{"compound": "KZnP", "space_group": "P63/mmc", "measured": "volume = 24.48 Å³/atom (diffraction)", "method": "LDA", "atomic volume [Å³ per atom]": 22.7}
{"compound": "HfNbCS", "space_group": "P-6m2", "method": "PBEsol", "atomic volume [Å³ per atom]": 13.9}
{"compound": "HfZn3Al3", "space_group": "R-3m", "method": "r2SCAN+SOC", "atomic volume [Å³ per atom]": 17.9}
{"compound": "In5SnSb2AsTe", "space_group": "P1", "method": "PET-OMat-S (machine-learned potential)", "atomic volume [Å³ per atom]": 35.6}
{"compound": "MnPd3Ga2", "space_group": "P4/mmm", "method": "PET-OMat-S (machine-learned potential)", "atomic volume [Å³ per atom]": 15.1}
{"compound": "SnCdHg2S4", "space_group": "I-4", "method": "LDA", "atomic volume [Å³ per atom]": 26.5}
{"compound": "SnSeTe", "space_group": "Pnma", "method": "PBEsol", "atomic volume [Å³ per atom]": 31.3}
{"compound": "La6GeTe3S2", "space_group": "C2/m", "method": "r²SCAN", "atomic volume [Å³ per atom]": 30.8}
{"compound": "SbPS", "space_group": "P1", "method": "HSE06+D3", "atomic volume [Å³ per atom]": 26.7}
{"compound": "Al4P2AsSb", "space_group": "P3m1", "method": "HSE06", "atomic volume [Å³ per atom]": 23.1}
{"compound": "Hf2NbCN2", "space_group": "I4mm", "method": "r²SCAN", "atomic volume [Å³ per atom]": 11.6}
{"compound": "NaMg2AlSe4", "space_group": "I-42m", "method": "vdW-DF2", "atomic volume [Å³ per atom]": 28.0}
{"compound": "Ca2Hf3O8", "space_group": "C2/m", "method": "PBEsol", "atomic volume [Å³ per atom]": 13.9}
{"compound": "Rb2WF4Cl2", "space_group": "C2/m", "method": "PBEsol", "atomic volume [Å³ per atom]": 21.3}
{"compound": "RuPt5", "space_group": "Amm2", "method": "PBEsol", "atomic volume [Å³ per atom]": 14.8}
{"compound": "TaVPt2", "space_group": "C2/m", "method": "r2SCAN+D3(BJ)", "atomic volume [Å³ per atom]": 14.9}
{"compound": "SrPdP", "space_group": "P-6m2", "method": "r2SCAN+D3(BJ)-ATM+SOC", "atomic volume [Å³ per atom]": 21.8}
{"compound": "TaNb2MoW12", "space_group": "Fmmm", "method": "r²SCAN", "atomic volume [Å³ per atom]": 16.2}
{"compound": "MgPb2SSe2", "space_group": "Imm2", "method": "PET-MAD-S 1.6 (machine-learned potential)", "atomic volume [Å³ per atom]": 25.6}
{"compound": "Sc2Pd2Pb", "space_group": "P4/mbm", "method": "r²SCAN", "atomic volume [Å³ per atom]": 19.6}
{"compound": "Sr2ZnPBi", "space_group": "P21/m", "method": "SevenNet-0+D3(BJ) (machine-learned potential)", "atomic volume [Å³ per atom]": 30.3}
{"compound": "Sc5RuAu4", "space_group": "P4/mmm", "method": "r²SCAN", "atomic volume [Å³ per atom]": 18.7}
{"compound": "Mg6Y3ScCo4", "space_group": "Cm", "method": "HSE06", "atomic volume [Å³ per atom]": 20.8}
{"compound": "In3GaAlSb5", "space_group": "Imm2", "method": "MACE-MPA-0+D3(BJ) (machine-learned potential)", "atomic volume [Å³ per atom]": 32.2}